Q: What does PBE0 give for Ga₂EuSe₄ [Fddd, orthorhombic]?
A: The theoretical Eg^dir is 3.02 eV.

Q: What does B3LYP give for spinel Cr₂ZnSe₄?
A: The volume is 21.9 Å3/atom.

Experimentally, CuFe2O4 (phase not stated) has a static permittivity of 9.24 (polycrystal, real part at 4.55 GHz).
Q: What does PBE+U give for inverse spinel CuFe2O4 [Imma]?
A: The static dielectric constant ε0 is 20.9.

When OsS2 (Pa-3) is measured, the volume is 14.79 Å³/atom (diffraction).
Task: estimate the vdW-DF-cx result for pyrite-type OsS₂ [Pa3̄, cubic].
Answer: volume 14.8 Å3/atom

Measurements on IrAs2 (P21/c) find an optical gap of 1.0 eV (arsenopyrite type, powder, 298 K, approximate value, diffuse reflectance).
Task: estimate the r2SCAN with its own U and V result for iridarsenite (IrAs₂) (on the r2SCAN structure).
Answer: theoretical bandgap energy 0.64 eV

In the lab, GeP (C2/m) shows a band gap of 0.9 eV.
Q: What does TASK give for monoclinic GeP (on the r2SCAN+rVV10 structure)?
A: The theoretical bandgap energy is 1.03 eV.

In experiments on CuCl (F-43m), the bulk modulus is 40 GPa (zincblende).
Task: estimate the DFT (PBE) result for zincblende CuCl [F4̄3m, cubic].
Answer: bulk modulus B0 49 GPa

Measurements on Mn3Sm2Sb4S12 (C2/m) find an optical gap of 1.5 eV.
Q: What does vdW-DF2 give for Mn₃Sm₂Sb₄S₁₂ [C2/m, monoclinic] (remark: 4f levels left out)?
A: The theoretical Eg^dir is 1.16 eV.

In the lab, Pb3O4 (P42/mbc) shows a volume of 18.20 Å³/atom (293 K, diffraction).
Q: What does LAK give for Pb3O4 [P42/mbc]?
A: The volume is 19.6 Å3/atom.

As measured, Ga4Mn (Im-3m) has an ordered moment of 0.8 μB (cubic PtHg4 type, for Mn, 1.5 K, neutron powder diffraction).
Task: estimate the LAK result for Ga₄Mn [Im3̄m, cubic].
Answer: Mn spin moment 2.59 μ_B

Task: estimate the DFT (PBE) result for Ba₄Ge₃S₉Cl₂ [P6₃, hexagonal].
Answer: formation energy from the elements -1.40 eV atom⁻¹

Measurements on CsF (Fm-3m) find a volume of 27.11 Å³/atom (diffraction).
Task: estimate the SCAN result for rocksalt CsF.
Answer: volume 26.8 Å3/atom

Q: What does LAK give for skutterudite CoAs₃ [Im3̄, cubic]?
A: The c33 is 235 GPa, the c44 is 86.8 GPa and the c66 is 86.8 GPa.

Experiment gives Os (P63/mmc) a = 2.74, c = 4.33 Å (hexagonal).
Task: estimate the vdW-DF3-opt2 result for hexagonal close-packed Os.
Answer: unit cell dimension a 2.744 angstrom and unit-cell parameter c 4.330 angstrom

In experiments on LiB3O5 (Pna21), the band gap is 7.78 eV (298 K, direct).
Q: What does HSEsol give for LBO (LiB₃O₅)?
A: The theoretical Eg^dir is 8.29 eV.

In the lab, Eu3Fe5O12 (Ia-3d) shows a saturation moment per atom of 0.139 μB (garnet).
Task: estimate the revPBE+D3 result for Eu3Fe5O12 [Ia-3d].
Answer: magnetic moment 0.65 μB per atom